DFT results

Rb₂Cd₃SnP₄ (Cm, No. 8) | HSE06+D3 | theoretical band-gap energy: 0.18 eV
V₆GeAs (Pm3̄, No. 200) | DFT-r2SCAN | theoretical band-gap energy: 0.00 eV
BeTe (Fm3̄m, No. 225) | DFT-HSE06 | theoretical band-gap energy: 0.00 eV [lab value: BeTe (zinc blende, F-43m): band gap = 2.8 eV (300 K, indirect, optical reflection)]
Ag₁₅CuCd₈Si₈S₃₂ (P1, No. 1) | r2SCANh | theoretical band-gap energy: 2.14 eV
NiZr₁₂Sn₃O₃₂ (P1, No. 1) | PBE0 | theoretical band-gap energy: 3.52 eV
Ta₅₄C (P4/mmm, No. 123), spin polarization neglected | DFT-r2SCAN | theoretical band-gap energy: 0.00 eV
Sr₄TmO(BO₃)₃ (Cm, No. 8) | DFT-HSE06 (remark: 4f levels left out) | theoretical band-gap energy: 5.88 eV
InAl3Sb4 (P-43m) | DFT-HSE06 | theoretical band-gap energy: 1.50 eV
SrTiSi₂O₇ (Cmcm, No. 63) | DD-r2SCANH with spin-orbit coupling | theoretical band-gap energy: 7.67 eV
Sr-åkermanite (Sr₂MgSi₂O₇) | DFT-HSE06 | theoretical band-gap energy: 6.33 eV [lab value: optical gap = 7.0 eV (roughly, between 10 K and room temperature, from the excitation spectra of Eu²⁺)]
Cs₂ZrAs₂O₈ (Pnma, No. 62) | DFT-r2SCAN | theoretical band-gap energy: 4.59 eV
Ba₂CdTe₃ (Pnma, No. 62) | DD-r2SCANH with spin-orbit coupling | theoretical band-gap energy: 2.32 eV
Ga4As3P (P-43m) | DFT-HSE06 | theoretical band-gap energy: 1.76 eV [lab value: Ga4As3P (alloy, F-43m): band gap = 1.72 eV (film, photoluminescence)]
perfluoropentacene (C₂₂F₁₄) | DFT-HSE06 | theoretical band-gap energy: 0.75 eV [lab value: C22F14 (P21/c): band gap = 2.5 eV (film, 10 nm)]
SrRh₂Zn₉ (I4₁/amd, No. 141) | DFT-HSE06 | theoretical band-gap energy: 0.00 eV
K₃AuSn₄ (Pmmn, No. 59) | DFT-HSE06 | theoretical band-gap energy: 0.79 eV
Sr₃(BO₃)₂ (R3̄c, No. 167) | G0W0 with spin-orbit coupling | theoretical band-gap energy: 7.38 eV
KMgBi (P4/nmm, No. 129) | DFT-HSE06 | theoretical band-gap energy: 0.98 eV [lab value: band gap = 0.02 eV (single crystal, 5.2 K, scanning tunnelling spectroscopy)]
Zn₂Ge₂SbP₃ (C2, No. 5) | r2SCAN+rVV10 | theoretical band-gap energy: 0.99 eV
Ba8Sr23VO32 (P4/mmm) | DFT-r2SCAN | theoretical band-gap energy: 1.35 eV
In3Se4 (R-3m) | DFT-PBEsol | theoretical band-gap energy: 0.00 eV [lab value: In3Se4 (phase not stated): optical gap = 0.55 eV (approximate, self-doped n-type)]
RbCuO (I4/mmm) | an optimally tuned hybrid with spin-orbit coupling | theoretical band-gap energy: 3.68 eV
ScInSe₂ (R3̄m, No. 166) | r2SCAN+rVV10 | theoretical band-gap energy: 0.26 eV
CaI₂ (P3̄m1, No. 164) | HSE06+D3 | theoretical band-gap energy: 4.36 eV [lab value: band gap = 6.0 eV]
Be2Sn2AsP3 (C2) | evGW0 | theoretical band-gap energy: 1.73 eV
Nb₃Be₃B (Cmcm, No. 63) | DFT-r2SCAN | theoretical band-gap energy: 0.00 eV
Al2SiTe (I-42d) | HSEsol | theoretical band-gap energy: 1.49 eV
Na₂HPO₃·5H₂O (Pmn2₁, No. 31) | GW (G₀W₀@r2SCAN) | theoretical band-gap energy: 9.01 eV
Mg4Ti5OsO16 (P1) | DFT-r2SCAN | theoretical band-gap energy: 0.84 eV
SiPN₃ (Cc, No. 9) | DFT-HSE06 | theoretical band-gap energy: 5.75 eV
Hf₄In₅Al (Cmmm, No. 65) | r2SCAN+rVV10 | theoretical band-gap energy: 0.00 eV
PbCuO2Cl (Cmcm) | DFT-HSE06 | theoretical band-gap energy: 1.81 eV